rhombohedral NaTaO3(11-20) surface (space group R3c, #161) (film 8.2 angstroms in thickness) was studied in r2SCAN, where its IP equals 6.8 eV.
The (100) surface of MgCuSe2 (space group Pmn21) (6.0 Å film) was studied in PBEsol, where its DOS within ~0.2 eV of EF equals 0.720 states/eV per atom.
orthorhombic WZrSi2 (space group Pmc2_1, #26) was studied in SevenNet-0 (machine-learned potential), where its atomic volume equals 16 Å3/atom.
Within HSEsol, Sn substituting for Ga in Al3GaN4 (space group Pm-3m) (1 in 4) (remark: doubtful: the moment doesn't fit the electron count, so bands are partly filled on this k-mesh) is found to have a theoretical width of the largest electronic gap close to EF of 2.292 eV, a theoretical E_LUMO − E_HOMO of 0.000 eV, a net μ_spin per cell of 0.737 Bohr magnetons and a largest atomic spin magnetic moment of 0.245 Bohr magnetons. In the lab, Al0.75Ga0.25N (alloy, wurtzite, P63mc) shows a band gap of 5.25 eV (film, 300 K, deep-UV photoluminescence).
A (110) film of Zr2PdZn (about 10 Å thick, with Co for the outermost Pd) was studied in PBE, where its DOS within ~0.2 eV of EF equals 1.193 states/eV per atom.
Within PBE, rhombohedral HfZrSe4(11-20) surface (space group R-3m, #166) (film 5.0 angstroms in thickness) (remark: doubtful) is found to have a vacuum work function of 4.7 eV.
Within MACE-MPA-0 (machine-learned potential), a neutral Zn-on-Cd antisite defect (site 3 of 3) in trigonal Cd3Zn3S5Se (space group P3m1, #156) (supercell size: 36 atoms, reference: pure elements) is found to have a formation enthalpy of -0.4 eV.
tetragonal HgMg4Te5(100) surface (space group I-4, #82) (film 15.3 angstroms in thickness) was studied in RPBE (remark: doubtful: it includes the strain energy of another functional's geometry), where its specific surface energy equals 0.5 J/m^2.
An O atom occupying a N lattice site (next to 1 In and 3 Sc) in orthorhombic ScInN2 (space group Pmn2_1, #31) (substituted fraction x = 1/16) was studied in PBEsol, where its energy of substitution equals -2.5 eV.
Within PBE, rhombohedral InAlAsSb (space group R3m, #160) is found to have a lattice parameter a of 3.934 Å and a lattice parameter c of 21.38 Å.
Within LDA, a Hf atom occupying a Zr lattice site (site 4 of 4) in monoclinic Zr2As3P (space group Pm, #6) (Hf doping level: 25%) is found to have a DOS within ~0.4 eV of EF of 0.187 states/eV per atom.
A Sb atom occupying a S lattice site in cubic Cd4S3Se (space group P-43m, #215) (substituted fraction x = 1/12) was studied in r2SCAN, where its net μ_spin per cell equals 1 Bohr magnetons and its largest atomic spin magnetic moment equals 0.232 Bohr magnetons.
Within r2SCAN, tetragonal Ba4Sr(100) surface (space group I4/m, #87) (film 5.4 angstroms in thickness) is found to have a vacuum work function of 2.3 eV.
trigonal Mo4S2Se5Te (space group P3m1, #156) was studied in GFN1-xTB (tight binding), where its Voigt–Reuss–Hill shear modulus equals 25.49 GPa, its VRH Young's modulus equals 65.11 GPa, its elastic constant C11 equals 133.0 GPa and its elastic constant C12 equals 22.91 GPa.
A (001) film of ScN (about 11 Å thick, with In for the outermost Sc) was studied in PBEsol, where its average distance from each atom to its closest neighbor equals 2.230 Å, its separation of the outermost nuclei along the surface normal equals 9.141 Å and its nearest-neighbour separation between a substitutional atom and the host film equals 2.236 Å.
GeSnO4 (space group C2) was studied in PBEsol, where its mass density equals 3.799 g/cm3, its average distance from each atom to its closest neighbor equals 1.835 Å, its lattice parameter a equals 9.133 Å, its b-axis length equals 5.311 Å, its lattice parameter c equals 9.207 Å and its β angle of the conventional unit cell equals 91.44 °.
Within revPBE, Ta2NbC3 (space group Immm) is found to have a DOS within ~0.4 eV of EF of 0.324 states/eV per atom.
Within PET-OMat-S (machine-learned potential), orthorhombic K2LiAs (space group Cmcm, #63) is found to have an enthalpy of formation of -0.5 eV/atom.
Within r2SCAN, a neutral As-on-Rh antisite defect in antifluorite Rh2As (supercell size: 24 atoms) is found to have a mean radial shift ⟨Δr⟩ of the defect's first neighbours (negative if inward) of 0.132 Å and a max. displacement of host atoms of 0.132 Å.
Within PBEsol, AlInO3 (space group R3c) is found to have a mass density of 6.187 g/cm3, an average distance from each atom to its closest neighbor of 1.934 Å, a lattice parameter a of 5.147 Å, a lattice parameter c of 13.32 Å and an average distance between Al and its 6 nearest neighbours of 1.936 Å.
A neutral S vacancy in trigonal Ga4Se3S (space group P3m1, #156) (supercell size: 32 atoms, reference: pure elements) was studied in PET-MAD-S 1.6 (machine-learned potential) (remark: doubtful: it includes the strain energy of another functional's geometry), where its formation enthalpy equals 3.7 eV.
A neutral Te vacancy (site 4 of 4) in Bi3Te2Se (space group P3m1) (36-atom cell, from the pure elements) was studied in PBE+D4 (remark: doubtful: it includes the strain energy of another functional's geometry), where its formation enthalpy equals 2.0 eV.
Within LDA, orthorhombic NiGe (space group Pnma, #62) is found to have an atomic volume of 13 Å3/atom. In experiments on NiGe (Pnma), the volume is 13.40 Å³/atom (diffraction).
o-HfO2 (space group Pca2_1, #29) was studied in PBE, where its lattice parameter a equals 5.278 Å, its b-axis length equals 5.053 Å, its lattice parameter c equals 5.085 Å, its mass density equals 10.31 g/cm3, its average distance from each atom to its closest neighbor equals 2.065 Å and its minimum interatomic distance equals 2.036 Å. In experiments on HfO2 (phase not stated), the density is 10.108 g/cm³ (X-ray diffraction).
Within rSCAN, a P atom occupying a N lattice site (next to 5 Ti and 1 Zr) in orthorhombic ZrTi3N4 (space group Cmmm, #65) (substituted fraction x = 1/16) (remark: doubtful: it includes the strain energy of another functional's geometry) is found to have an energy of substitution of 3.5 eV.
A Cd atom occupying a Li lattice site in antifluorite Li2S (substituted fraction x = 1/32) was studied in LDA+U, where its net μ_spin per cell equals 0.997 Bohr magnetons and its largest atomic spin magnetic moment equals 0.206 Bohr magnetons.
Within r2SCAN, an Ag atom occupying a Re lattice site in orthorhombic TaRe (space group Cmmm, #65) (substituted fraction x = 1/16) (remark: doubtful: it includes the strain energy of another functional's geometry) is found to have an energy of substitution of 2.1 eV.
A Bi atom occupying a Te lattice site (site 2 of 3) in a sheet of Sb4Se3Te3 (Bi doping level: 16.7%) was studied in LDA (VWN) (remark: doubtful: the moment doesn't fit the electron count, so bands are partly filled on this k-mesh), where its net μ_spin per cell equals 0.667 Bohr magnetons and its largest atomic spin magnetic moment equals 0.063 Bohr magnetons.
A neutral interstitial C atom in hexagonal WP (space group P-6m2, #187) (supercell size: 36 atoms) was studied in WC, where its DOS within ~0.4 eV of EF equals 0.396 states/eV per atom.
Within PBE+D3(BJ), a free-standing 2D crystal of tetragonal CuSnO2 (space group P4mm, #99) (number of layers: 1) (remark: doubtful: the k-mesh, or the interpolation on it, may be too coarse) is found to have a vacuum work function of 5.2 eV.
tetragonal CaFe2PAs (space group I4mm, #107) was studied in PET-OMat-S (machine-learned potential) (remark: without LO-TO splitting), where its maximum zone-center phonon frequency (no LO-TO splitting) equals 400 cm^-1.
Within HSEsol, tetragonal RbKCl2(110) surface (space group P4/mmm, #123) (film 12.5 angstroms in thickness) is found to have a theoretical band gap of 6.1 eV.